CoRu (P3m1)
functional: r²SCAN+rVV10
net moment: 1.09 μB per atom

SrBeTiPb2 (P4/nmm), -1.5% biaxial strain in the (001) plane
functional: DFT-PBE
remark: doubtful
net moment: 0.00 μB per atom

Fe$_9$Pt$_2$Co (P4/mmm)
functional: DFT-PBEsol
net moment: 2.25 μB per atom

LaCo$_2$P$_2$ (I4/mmm), on the lattice of LaRu2P2
functional: DFT-PBEsol
net moment: 0.32 μB per atom
observed: unstrained LaCo2P2 (I4/mmm): saturation moment per atom = 0.16 μB

CuZn2O3 (Cm)
functional: r²SCAN+rVV10
net moment: 0.17 μB per atom

RuIr$_2$Co (C2/m)
functional: WC
net moment: 0.31 μB per atom

BiMn$_7$O$_{12}$ (Cm)
functional: PBE+U
net moment: 1.40 μB per atom

Mn2Cu7P3 (P-3c1)
functional: DFT-PBE
net moment: 0.00 μB per atom

HfVTiO$_6$ (P3m1), at 10 GPa
functional: DFT-PBE
net moment: 0.11 μB per atom

Li$_2$FeTe$_2$ (P-4m2), +1% biaxial strain in the (001) plane, other dimensions held
functional: DFT (r2SCAN)
remark: not the ground state
net moment: 0.80 μB per atom

MnSbO$_3$ (R3m), -3% biaxial strain in the (0001) plane
functional: RPBE
net moment: 0.80 μB per atom

Sr$_2$TiRuO$_6$ (I4/m), +2.4% biaxial strain in the (001) plane
functional: rev-vdW-DF2
net moment: 0.20 μB per atom

NaAgCr$_2$F$_8$ (Immm)
functional: r²SCAN+rVV10
net moment: 0.50 μB per atom

Gd2HfRh5B2 (P4/mbm)
functional: PBE+U
net moment: 1.41 μB per atom

TaVNb2S8, sheet, -2.4% biaxial strain in its plane
functional: WC
net moment: 0.07 μB per atom

CoCu (Pmmn)
functional: RPBE
net moment: 0.83 μB per atom

IrCo$_2$Ni (R-3m)
functional: r²SCAN+rVV10
remark: not the ground state
net moment: 1.31 μB per atom

Ba2FeTaO6 (P4/mmm)
functional: DFT-PBE
net moment: 0.40 μB per atom

Sn$_2$FeNbO$_6$ (Amm2)
functional: DFT-PBE
net moment: 0.50 μB per atom

TiBr$_2$ (Fm-3m)
functional: revPBE
net moment: 0.67 μB per atom

MnFeTe$_2$ (P-3m1), +0.5% uniaxial strain along [0001]
functional: DFT-PBE
net moment: 1.24 μB per atom

Mn3Si (Fm-3m)
functional: DFT-PBEsol
remark: doubtful
net moment: 0.27 μB per atom

KNiTiO$_4$ (Pnma)
functional: PBE+U
net moment: 0.00 μB per atom

cubic SrFeO$_3$, spins alternating (110) planes
functional: DFT-PBE
net moment: 0.00 μB per atom
observed: SrFeO3 (Pm-3m): saturation moment per atom = 0.7 μB (in a saturating field, 4 K, pulsed-field magnetization along [111])